Calculated properties

* 2H beta-GaSe, atomically thin sheet, 3L: DFT (LDA) calculated band gap 1.31 eV; vs measured: GaSe (P63/mmc): optical gap 3.3 eV (nanostructure, 1 layer, cathodoluminescence)
* Al4CoRhRu2 (space group P4/mmm), point defect Mo_Ru, 25% Mo doping: DFT-PBEsol density of states within about 0.4 eV of the Fermi level 0.602 states/eV per atom, spin polarisation near the Fermi level -5.69 %, net spin moment of the cell 1.445 μB, largest spin moment on one atom 0.604 μB
* ordered Hg0.5Zn0.5Se0.5Te0.5 (space group R3m): rSCAN (remark: doubtful: it includes the strain energy of another functional's geometry) energy of formation -0.46 eV/atom
* IrPtSi2 (space group Pmn21), (100) surface, 3.5 Å film: DFT-PBE (remark: doubtful: it includes the strain energy of another functional's geometry) surface energy 1.49 J/m2
* NiK2As2 (space group Cmcm): DFT-r2SCAN bulk modulus 24 GPa
* 3C-Ag: DFT-r2SCAN bulk modulus 105 GPa; vs measured: bulk modulus 100.7 GPa (298 K, isothermal)
* ordered Cd0.5Zn0.5Te (space group P3m1), point defect Al_Zn, 1/9 substitution: DFT-PBEsol (remark: doubtful) net spin moment of the cell 0.000 μB, largest spin moment on one atom 0.000 μB
* thiospinel In2FeS4, point defect Co_In, 12.5% Co doping: vdW-DF-cx density of states within about 0.4 eV of the Fermi level 0.438 states/eV per atom, spin polarisation near the Fermi level -78.29 %, net spin moment of the cell 16 μB, largest spin moment on one atom 3.293 μB
* rhombohedral BiFeO3 (space group R3c): r²SCAN+rVV10 calculated widest gap near the Fermi level 1.937 eV, calculated gap between filled and empty levels 1.937 eV
* MoSeTe (space group P-3m1): DFT (LDA) calculated band gap 0.39 eV
* InGa4AlN6 (space group Cm), (010) surface, 14.7 Å film: DFT (LDA) (remark: doubtful: it includes the strain energy of another functional's geometry) surface energy 1.99 J/m2
* Si5C3Ge2(100) slab (space group C2), film thickness 7.6 Å: DFT (LDA) (remark: doubtful: the cells may differ in a second way, such as a distortion that only some of them made, so their differences needn't come from the stated change) ionization energy 4.48 eV
* BiBaO2Cl(100) slab (space group Cmcm), film thickness 11.6 Å: DFT (LDA) mean distance to the nearest neighbour 2.402 Å, distance between the film's outermost nuclei 11.85 Å, shortest distance between two atoms 2.056 Å
* SnSi2O6 (space group C2), neutral point defect V_O (site 2 of 3), vs. pure elements, 36 atoms/cell: SevenNet-l3i5 (machine-learned potential) defect formation energy 5.29 eV
* PbFCl-type BaFCl, point defect O_F, 12.5% O doping: PBEsol+D3(BJ) net spin moment of the cell 1 μB, largest spin moment on one atom 0.774 μB
* Sr2TiSnO6 (space group P4/mbm), (100) surface, 8.5 Å film: optB88-vdW electron affinity 3.91 eV
* TiWO4(001) slab (space group P2/c), film thickness 9.8 Å: DFT-PBE calculated band gap 0.45 eV
* Au2Hg6S3O (space group Pmm2): PBE+D3(BJ) volume 22.7 Å³/atom
* ordered Cd0.5Zn0.5In2O4 (space group F-43m), neutral point defect Li_i, vs. pure elements, 28 atoms/cell: PBE+D3 (remark: doubtful: it includes the strain energy of another functional's geometry) defect formation energy -0.47 eV
* Pt2FeMo (space group P4/mmm): DFT-PBEsol (remark: without LO-TO splitting) top optical phonon 259 cm-1
* AlIn2P2Sb(100) slab (space group Imm2), film thickness 6.3 Å: PBEsol+D3(BJ) electron affinity 4.70 eV
* ordered In0.2Ga0.2Al0.6As (space group Cm): DFT-PBEsol volume 23.8 Å³/atom
* Ni7Si4 (space group P-6m2): rSCAN energy of formation -0.45 eV/atom
* AlSc3YN5 (space group Imm2): DFT-PBE density 4.575 g/cm³, mean distance to the nearest neighbour 2.203 Å, lattice constant a 3.175 Å, lattice constant b 4.606 Å, lattice constant c 15.93 Å, mean distance from Sc to its 6 nearest neighbours 2.268 Å
* NiBaS2(100) slab (space group P4/nmm), film thickness 4.4 Å: DFT-PBE mean distance to the nearest neighbour 2.415 Å, distance between the film's outermost nuclei 2.252 Å, shortest distance between two atoms 2.218 Å
* hcp Hf(10-10) slab (space group P63/mmc), film thickness 11.1 Å: DFT-r2SCAN work function 3.91 eV; vs measured: Hf (hcp, P63/mmc): work function 3.9 eV (photoemission)
* Ni4ZnCdO8 (space group I-4): DFT-PBEsol energy of formation -0.95 eV/atom
* wurtzite GaP(10-10) slab (space group P63mc), film thickness 6.7 Å: PBE+D3(BJ) (remark: doubtful: it includes the strain energy of another functional's geometry) surface energy 0.86 J/m2; vs measured: GaP (zinc-blende, F-43m): surface energy 1.9 J/m² ((110) face)
* GaIn2PAs2(11-20) slab (space group P3m1), film thickness 4.2 Å: DFT-r2SCAN ionization energy 5.55 eV
* LiNbO3-type TiZnO3: DFT-PBEsol static permittivity 36.9; vs measured: TiZnO3 (R-3): static permittivity 19 (ceramic, at 10 GHz)
* SnPbSeS, atomically thin sheet: DFT-PBE (remark: doubtful) ionization energy 4.16 eV
* Ni2PtCoSi4(100) slab (space group P21/m), film thickness 7.7 Å: optB86b-vdW density of states within about 0.2 eV of the Fermi level 0.452 states/eV per atom